DFT results

GGA-PBEsol predicts that delafossite PdCoO2 (#166) (ε = -4.5% along [1-100], all other strain components zero) has a mean Fermi speed of 5.522 10⁵ m/s, an E_strained − E_unstrained of 23.32 meV atom⁻¹ and an applied uniaxial stress (σ > 0 for tension) of -16.74 GPa.
PET-OMat-S (machine-learned potential) gives Al2AsBi (#156) (lattice fixed to that of Al2AsSb) a lowest zone-center optical phonon frequency (negative if imaginary) of 42.71 1/cm.
EAM (force field) gives ZrNi3 (Pm-3m) a volume of 12.8 A^3/atom. Experimentally, ZrNi3 (P63/mmc) has a volume of 13.27 Å³/atom (diffraction).
GGA-PBEsol predicts that FeNiHf2O6 (#146) ((0001)-plane biaxial strain: +3%) has an out-of-plane strain normal to (0001) of -2.944 %.
GGA-PBE predicts that NiPt (#166) has a density of states within about 0.2 eV of the Fermi energy of 1.412 states/eV per atom, a mean Fermi speed of 3.410 10⁵ m/s, a spin polarization near the Fermi level of -60.43 % and a maximum site-projected spin moment of 0.749 μB. Experiment gives Ni0.5Pt0.5 (alloy, Fm-3m) an ordered moment of 0.28 μB (for Ni, magnetic diffuse neutron scattering).
GGA-PBE gives a sheet of ZrPtS2Se2 (+1.6% biaxial strain in its plane) an average nearest-neighbor distance of 2.484 Å, a z_max − z_min of the atomic positions of 3.182 Å, a shortest center-to-vertex distance in the Zr coordination polyhedron of 2.467 Å and a maximum first-shell bond length around zirconium of 2.866 Å.
GGA-PBEsol predicts that Ba2OsAlO6 (#225) (remark: not the ground state; without LO-TO splitting) has a highest phonon wavenumber at q = 0 (without LO–TO splitting) of 756 1/cm.
SevenNet-l3i5 (machine-learned potential) gives Na2InGa (F-43m) a bulk modulus K of 21 GPa.
r2SCAN+D3(BJ) gives Au5HCl4 (#139) (3 GPa) a relative volume variation of -10.66 %.
r2SCAN+D3(BJ) predicts that Mo2SSe3 (#31) ((001)-plane biaxial strain: -0.8%) has a hole conductivity effective mass (directional harmonic mean) of 0.916 m_e, an E_strained − E_unstrained of 2.103 meV atom⁻¹ and a half-trace of the in-plane stress tensor (compression negative) of -1.988 GPa.
PET-OMAD-S (machine-learned potential) gives Ti2CS MAX phase a volume of 12.1 A^3/atom. Experimentally, Ti2CS (P63/mmc) has a volume of 12.49 Å³/atom (diffraction).
PET-OMat-S (machine-learned potential) gives TiNbNi4Al2 (#166) an elastic constant C44 of 48.09 GPa.
vdW-DF-cx predicts that hcp technetium (#194) (under uniaxial strain of +2.4% in the [1-100] direction) has a volume of 14.2 A^3/atom. When unstrained Tc (P63/mmc) is measured, the volume is 14.30 Å³/atom (diffraction).
PBE+D3(BJ) predicts that CrVS4 (#187) ((0001)-plane biaxial strain: -0.75%) has a volume of 15.7 A^3/atom.
GGA-PBEsol predicts that PbZrO3 (Amm2) (+1.5% biaxial strain in the (100) plane) (remark: without LO-TO splitting) has a highest phonon wavenumber at q = 0 (without LO–TO splitting) of 551 1/cm.
PW91 predicts that Sn5SiGe6 (P31m) (-1% biaxial strain in the (0001) plane) has an E_strained − E_unstrained of 1.848 meV atom⁻¹ and a half-trace of the in-plane stress tensor (compression negative) of -1.136 GPa.
GLLB-SC gives BeCdZnTe3 (#156) an electron band mass of 0.12 m_e.
PW91 gives InGaNAs (P3m1) (remark: doubtful: it includes the strain energy of another functional's geometry) a ΔHf of -0.02 eV per atom.
GGA-PBEsol predicts that Co2CuPtAl4 (#1) has a density of states within about 0.2 eV of the Fermi energy of 0.688 states/eV per atom.
SevenNet-0+D3(BJ) (machine-learned potential) gives MgMnSe2 (P-4m2) a Debye temperature (elastic) of 193.5 K.
revTPSS predicts that TiMoPt3Co3 (#115) (lattice fixed to that of TiMoRu3Co3) has a magnetic moment per atom of 0.18 μB/atom.
revTPSS predicts that thortveitite (Sc2Si2O7) (C2/m) (remark: doubtful: it includes the strain energy of another functional's geometry) has a ΔHf of -3.21 eV per atom.
optB88-vdW gives Sn3Ge4Si3 (#8) ((001)-plane biaxial strain: -3%) a computed electronic band gap of 0.00 eV.
GGA-PBEsol gives Ti5Pt5Ge3Si2 (#160) ((0001)-plane biaxial strain: -1.2%) a hole conductivity effective mass (directional harmonic mean) of 0.700 m_e, an E_strained − E_unstrained of 5.095 meV atom⁻¹ and a half-trace of the in-plane stress tensor (compression negative) of -3.921 GPa.